Calculated properties

Task: estimate the BLYP result for Ca2BiSbO6 (C2/m) (keeping the Ca2InSbO6 lattice).
Answer: computed band gap 2.63 eV

Task: estimate the DFT (PBEsol) result for ZrIn2Si (I4/mmm).
Answer: elastic Debye temperature θD 307.4 K

Task: estimate the HSE06 hybrid DFT result for SrInGa (P3m1) (remark: doubtful: it relaxed to a cell whose proportions differ from the given one's by over 8%).
Answer: electronic density of states near the Fermi level (within about 0.2 eV) 0.427 states/eV per atom, Fermi velocity averaged over the Fermi surface 6.046 10⁵ m/s, Hill-averaged shear modulus GH 26.76 GPa, VRH-averaged elastic modulus E 64.93 GPa, stiffness matrix element C11 98.93 GPa and stiffness matrix element C12 25.72 GPa

Q: What does DFT (PBEsol) give for sphalerite (zinc sulfide) ((110) biaxial strain, ε = +0.8%)?
A: The E(ε) − E(0) is 1.123 meV per atom and the mean in-plane stress (negative in compression) is 1.163 GPa.

Task: estimate the DFT (PBEsol) result for Al6P3AsSb2 (P3m1).
Answer: enthalpy of formation -0.34 eV atom⁻¹

Task: estimate the r2SCAN meta-GGA result for HfZrGe2O8 (I-4m2) ((100) biaxial strain, ε = +3%).
Answer: lowest zone-centre optic mode frequency (negative when imaginary) 127.7 cm⁻¹, orientationally averaged electronic relative permittivity εr,∞ 4.152 and directionally averaged long-wavelength refractive index 2.038

Task: estimate the DD-RSH-CAM result for Na2Sc2SeTe3 (C2) (keeping the Na2Ga2SeTe3 lattice).
Answer: computed minimum direct energy gap 3.549 eV

Task: estimate the PET-OMAD-S (machine-learned potential) result for SnGe2C (R3m).
Answer: Hill-averaged shear modulus GH 50.95 GPa, VRH-averaged elastic modulus E 128.3 GPa, stiffness matrix element C11 166.6 GPa, stiffness matrix element C12 52.31 GPa, stiffness matrix element C13 41.71 GPa and stiffness matrix element C33 193.5 GPa

Task: estimate the r2SCAN meta-GGA result for Ir2In2B (C2/m).
Answer: unit-cell parameter a 6.509 Å, lattice parameter b 8.575 Å, c 3.321 Å, mass per unit volume 13.01 g/cc, average nearest-neighbor distance 2.402 Å and mean bond length at the B site for 4-fold coordination 2.123 Å

Q: What does HSE06 hybrid DFT give for Ga4P2AsSb (P-42m)?
A: The computed minimum direct energy gap is 1.036 eV.

Q: What does vdW-DF2 give for Ga3Al2Bi5 (I-4m2)?
A: The cell volume per atom is 36.7 Å^3/atom.

Q: What does r2SCAN+SOC give for La4Cu3Zn (P4/mmm) (8 GPa)?
A: The electronic density of states near the Fermi level (within about 0.2 eV) is 0.893 states/eV per atom.

Q: What does HSE06 hybrid DFT give for Cd3Zn3SeTe5 (P3m1) (at 0.5 GPa)?
A: The unit-cell parameter a is 4.412 Å, the c is 21.91 Å, the mass per unit volume is 5.622 g/cc, the average nearest-neighbor distance is 2.677 Å, the smallest first-neighbour distance of selenium is 2.470 Å and the longest Se–X distance (X = first-shell neighbor) is 2.630 Å.

Task: estimate the r2SCAN meta-GGA result for LiSrCuF6 (P312).
Answer: magnetization M 0.22 μB per atom

Task: estimate the r2SCAN meta-GGA result for zinc tantalate (C2).
Answer: transverse wave speed cT in a polycrystalline solid 2.705 km s⁻¹ and elastic Debye temperature θD 388.1 K

Task: estimate the HSE06 hybrid DFT result for TiTaSi (P4/nmm).
Answer: enthalpy of formation -0.57 eV atom⁻¹

Task: estimate the HSE12 result for ScInAlN3 (P3m1) (-1.5% uniaxial strain along [1-100]).
Answer: computed band gap 3.20 eV

Task: estimate the PBEsol+DMFT result for SrRu2GeP (I4mm).
Answer: maximum PM-phase persistent d-shell moment 0.072 μB, largest instantaneous d-electron local moment 1.427 μB and mass enhancement factor 1.107

Q: What does vdW-DF-cx give for MoSeTe (R3m) (+3% biaxial strain in the (0001) plane, other dimensions held)?
A: The E(ε) − E(0) is 22.50 meV per atom and the mean in-plane stress (negative in compression) is 5.161 GPa.

Q: What does DFT (PBEsol) give for Ba2ZrTiS6 (Fm-3m)?
A: The lowest zone-centre optic mode frequency (negative when imaginary) is -85.02 cm⁻¹.

Q: What does OFR2 give for LaScNi2Sn2 (P-3m1) (3 GPa)?
A: The electronic density of states near the Fermi level (within about 0.2 eV) is 0.434 states/eV per atom.

Q: What does DFT (PBEsol) give for scandium(III) sulfide (C2/m) (-2.25% uniaxial strain parallel to [010]) (remark: doubtful)?
A: The orientationally averaged electronic relative permittivity εr,∞ is 8.627 and the directionally averaged long-wavelength refractive index is 2.937.

Q: What does WC give for L12 TiPd3 ((001) biaxial strain, ε = +2%)?
A: The lowest zone-centre optic mode frequency (negative when imaginary) is 126.4 cm⁻¹.

Q: What does r2SCAN meta-GGA give for wurtzite gallium phosphide (P63mc) ((11-20) biaxial strain, ε = +1.5%)?
A: The unit-cell parameter a is 3.877 Å, the c is 6.430 Å, the mass per unit volume is 4.040 g/cc, the average nearest-neighbor distance is 2.368 Å, the smallest first-neighbour distance of phosphorus is 2.368 Å and the longest P–X distance (X = first-shell neighbor) is 2.396 Å.
Experiment gives GaP (P63mc) a = 3.842, c = 6.335 Å (nanostructure, synchrotron X-ray diffraction). Experiment gives unstrained GaP (zincblende, F-43m) a density of 4.13 g/cm³ (300 K).

Q: What does HSE06 hybrid DFT give for lithium phosphide (Pm-3n)?
A: The computed band gap is 1.76 eV.

Task: estimate the DFT (PBEsol) result for CaScP (P4/nmm).
Answer: bulk elastic modulus 63 GPa

Task: estimate the r2SCAN meta-GGA result for Cs2AuH5 (I4mm).
Answer: enthalpy of formation -0.22 eV atom⁻¹

Task: estimate the PET-OMat-S (machine-learned potential) result for magnesium germanium phosphide (P-4m2) (-1.5% uniaxial strain parallel to [100]).
Answer: lowest zone-centre optic mode frequency (negative when imaginary) 99.95 cm⁻¹

Q: What does DFT (PBEsol) give for Al3PAs2 (P63mc) (-2% uniaxial strain along [1-100]) (remark: without LO-TO splitting)?
A: The highest optical phonon frequency at Γ is 449 cm⁻¹.

Q: What does MACE-MPA-0 (machine-learned potential) give for SrPt2Al9 (P6/mmm)?
A: The enthalpy of formation is -0.49 eV atom⁻¹.

Task: estimate the r2SCAN meta-GGA result for Zn5S2Se3 (Imm2) (+1.2% uniaxial strain parallel to [010]).
Answer: static dielectric constant κ 9.2

Task: estimate the DFT (PBEsol) result for Ta3AlC (Cmcm) (keeping the Ta3GaC lattice) (remark: without LO-TO splitting).
Answer: highest optical phonon frequency at Γ 738 cm⁻¹